Simulation summary

crystal	symmetry	system	method	result	experimental value
Zr4BeB7	P-6m2	spin-orbit: if heavy	DFT (r2SCAN)	electrical resistivity of a square nanowire 8 nm wide at 300 K (r2SCAN, with any SOC correction) 25.0 μΩ-cm	-
delafossite CuRhO2	R-3m	temperature: 300	r2SCAN+U	lattice thermal conductivity along the c axis at 300 K (BTE, r2SCAN+U) 68.36 W/(m K)	-
CaSc2Se4	P2/m	-	Boltzmann equation in r2SCAN+rVV10	ratio of coherence conductivity κ<sub>c</sub> to total lattice thermal conductivity κ<sub>L</sub> at 300 K (BTE with the r2SCAN functional) 2.93 %; ratio of maximum to minimum directional lattice thermal conductivity at 300 K from the Boltzmann transport equation with the r2SCAN functional 2.17; lowest principal lattice thermal conductivity at 300 K from the phonon Boltzmann equation with r2SCAN force constants 3.57 W/(m K); mean ratio of phonon line width to phonon frequency at 300 K (DFT-BTE, r2SCAN) 1.26 %; κ<sub>l</sub>,avg (300 K, phonon BTE, r2SCAN) 5.90 W/(m K)	-
AlMoO<sub>4</sub>H<sub>2</sub>	P2<sub>1</sub>, no. 4	-	r2SCAN+U	maximum local moment m<sub>max</sub> 1.71 μ_B; volume magnetization μ<sub>0M</sub> 0.00 T; FM stabilisation energy against the most favourable competing order -22 meV per magnetic atom	-
Be<sub>2</sub>Li<sub>4</sub>P<sub>2</sub>Se	P-3m1, no. 164	-	HSE06+D3	theoretical minimum direct band gap 3.50 eV; theoretical band gap in the presence of spin-orbit coupling 1.90 eV; ρ 2.56 g cm⁻³; ΔE vs. competing phases 73 meV/atom	-
Y<sub>7</sub>CaN<sub>8</sub>	Fm-3m, no. 225	spin-orbit: if heavy	anisotropic Eliashberg theory in r2SCAN	superconducting transition temperature from anisotropic Eliashberg theory in r2SCAN, including any correction for spin-orbit coupling 0.0 K	-
Nb<sub>4</sub>C<sub>3</sub>N	Pm-3m, no. 221	-	DFT (r2SCAN)	formation energy per atom -0.76 eV per atom	-
KAsS<sub>2</sub>	C2/c, no. 15	temperature: 300	Boltzmann equation in PET-MAD, on a structure that the potential relaxed and DFT didn't	average fractional linewidth Γ/ω at T = 300 K from the phonon BTE with an ML potential 9.01 %	-
FeO	C2/m, no. 12	-	DFT (r2SCAN)	maximum local moment m<sub>max</sub> 3.30 μ_B; volume magnetization μ<sub>0M</sub> 0.00 T	FeO (Fm-3m): ordered moment = 4.03 μB (for Fe, for the composition Fe₀.₉₉O, at 8 K, by neutron diffraction, on a powder)
Ba<sub>5</sub>C<sub>24</sub>F<sub>8</sub>	P-3, no. 147	-	r2SCAN, from the optical spectrum	plasma frequency ω<sub>p</sub> of the free electrons 2.75 eV	-
Sb8O8BrCl3F4	P1	-	r2SCAN+rVV10	theoretical VBM–CBM gap 3.29 eV	-
Co<sub>4</sub>Ca<sub>3</sub>Ge<sub>4</sub> (1 1 0)	I-43m, no. 217	-	DFT (r2SCAN)	vacuum work function 2.76 eV	-